We ran MACE-MPA-0 (machine-learned potential) on LuGaO3 (C2/m) (remark: without LO-TO splitting) and found that its top zone-centre optical mode is 683 cm^-1.
We ran PBE on spinel CdCr2S4 (Fd-3m) (on the lattice of MnCr2S4) and found that its net spin moment is 0.86 Bohr magnetons per atom. When unstrained CdCr2S4 (Fd-3m) is measured, the saturation moment per atom is 0.8286 μB (single crystal, 4.5 K, SQUID magnetometry at 1 T).
We ran SCAN on TaTi₃Si₄ (Pmmm, no. 47) (-0.8% uniaxial strain along [100]) and found that its near-Fermi-level density of states (DOS, window half-width ≈ 0.2 eV) is 0.519 states/eV per atom.
We ran PBEsol on WS₃ (P6/mmm, no. 191) and found that its K_0 is 79 GPa.